Computed values

According to AM05, Hf₄BN₃ (Pm3̄m, #221) has a density of states within about 0.2 eV of the Fermi level of 0.276 states/eV per atom, a shear modulus (Hill average) of 178.6 GPa, a Young's modulus (Hill average) of 435.2 GPa, an elastic constant C11 of 561.7 GPa, an elastic constant C12 of 105.5 GPa and an elastic constant C44 of 151.6 GPa.
According to mBEEF, LaMn₂ (Fd3̄m, #227) (remark: not the ground state) has a density of states within about 0.2 eV of the Fermi level of 1.323 states/eV per atom, a spin polarisation near the Fermi level of -39.03 % and a largest spin moment on one atom of 3.811 μB.
According to r2SCAN+D4, oxygen (I4/mmm, #139) has a density of states within about 0.2 eV of the Fermi level of 0.380 states/eV per atom and a mean Fermi velocity of 5.714 10⁵ m/s.
According to DFT (LDA), A15 trimolybdenum silicide (+1.5% biaxial strain in the (001) plane) (remark: doubtful) has a density of states within about 0.2 eV of the Fermi level of 0.517 states/eV per atom.
At the AM05 level, Ca₂Ir₄GaSi₃ (P4̄m2, #115) shows a density of states within about 0.2 eV of the Fermi level of 0.387 states/eV per atom.
According to LDA+SOC, Ti₂PSb (P6₃/mmc, #194) has a density of states within about 0.2 eV of the Fermi level of 0.335 states/eV per atom.
According to hybrid DFT (HSE06), IrHgSe₄ (P2/m, #10) (on the lattice of IrHgS4) has a density of states within about 0.2 eV of the Fermi level of 0.328 states/eV per atom.
At the DFT (r2SCAN) level, Sc4ZrAg (P4/mmm) (+0.8% biaxial strain in the (001) plane) shows a density of states within about 0.2 eV of the Fermi level of 1.381 states/eV per atom, an energy relative to the unstrained cell of 0.673 meV/atom and a mean in-plane stress, positive in tension of 0.586 GPa.
At the DFT (r2SCAN) level, CoPd₃ (Pmmn, #59) (on the lattice of CoNi3) shows a density of states within about 0.2 eV of the Fermi level of 0.730 states/eV per atom, a spin polarisation near the Fermi level of -68.15 % and a largest spin moment on one atom of 2.011 μB. Measurements on unstrained CoPd3 (alloy, Fm-3m) find an ordered moment of 2 μB (for Co, neutron diffuse scattering).
According to r2SCAN+D3(BJ), VWS₃Se (R3m, #160) has a density of states within about 0.2 eV of the Fermi level of 0.129 states/eV per atom, a spin polarisation near the Fermi level of -66.75 % and a largest spin moment on one atom of 1.000 μB.
At the hybrid DFT (HSE06) level, In₄NAs₃ (Pmm2, #25) (+1.5% biaxial strain in the (001) plane) shows a density of states within about 0.2 eV of the Fermi level of 0.014 states/eV per atom.
According to DFT (PBEsol), NbMoRuPt (F-43m) (on the lattice of NbMoRuNi) has a density of states within about 0.2 eV of the Fermi level of 1.012 states/eV per atom and a mean Fermi velocity of 3.578 10⁵ m/s.
According to r2SCAN-L, SnNi₃ (I4/mmm, #139) has a density of states within about 0.2 eV of the Fermi level of 0.926 states/eV per atom.
According to MVS, Pd₂Au₃AgIn₃ (P6̄2m, #189) (at 5 GPa) (remark: doubtful) has a density of states within about 0.2 eV of the Fermi level of 0.280 states/eV per atom.
At the DFT (PBEsol) level, CuZnO2 (P3m1) (-2% uniaxial strain along [1-100]) shows a density of states within about 0.2 eV of the Fermi level of 0.655 states/eV per atom, a mean Fermi velocity of 2.215 10⁵ m/s and an energy relative to the unstrained cell of 1.499 meV/atom.
At the DFT (LDA) level, Au₄InSb₃ (Cmmm, #65) (+1.5% biaxial strain in the (010) plane, other dimensions held) shows a density of states within about 0.2 eV of the Fermi level of 0.462 states/eV per atom.
At the optB88-vdW level, HfCuGa₂ (Cmcm, #63) shows a density of states within about 0.2 eV of the Fermi level of 0.462 states/eV per atom.
At the WC level, MnAu₂Ag₆ (P1̄, #2) shows a density of states within about 0.2 eV of the Fermi level of 0.351 states/eV per atom, a spin polarisation near the Fermi level of -19.94 % and a largest spin moment on one atom of 4.023 μB.
At the hybrid DFT (HSE06) level, W4CoAl3 (Cm) (on the lattice of Ti4CoAl3) shows a density of states within about 0.2 eV of the Fermi level of 0.337 states/eV per atom, a spin polarisation near the Fermi level of 11.85 % and a largest spin moment on one atom of 1.969 μB.
At the SOGGA level, AgCuZnGeTe4 (I-4) (-1% biaxial strain in the (001) plane) shows a density of states within about 0.2 eV of the Fermi level of 0.106 states/eV per atom, an energy relative to the unstrained cell of 0.971 meV/atom and a mean in-plane stress, positive in tension of -0.556 GPa.
According to LDA+SOC, hexagonal Mn₃Ge (P6₃/mmc, #194) has a density of states within about 0.2 eV of the Fermi level of 1.485 states/eV per atom, a largest spin moment on one atom of 1.896 μB and a largest orbital moment on one atom, in size of 0.027 μB. Experiment gives it an ordered moment of 2 μB (hexagonal, for Mn, neutron diffraction).
According to AM05, NaTiS2 (P-3m1) has a density of states within about 0.2 eV of the Fermi level of 0.575 states/eV per atom and a mean Fermi velocity of 3.290 10⁵ m/s.
According to DFT (LDA), Ru₃Ir₂Si₅ (C2/m, #12) has a density of states within about 0.2 eV of the Fermi level of 0.199 states/eV per atom.
According to OFR2, HfZr₂PtAu₂Al₃ (Amm2, #38) (-4.5% biaxial strain in the (001) plane) has a density of states within about 0.2 eV of the Fermi level of 0.338 states/eV per atom, an energy relative to the unstrained cell of 62.66 meV/atom and a mean in-plane stress, positive in tension of -12.81 GPa.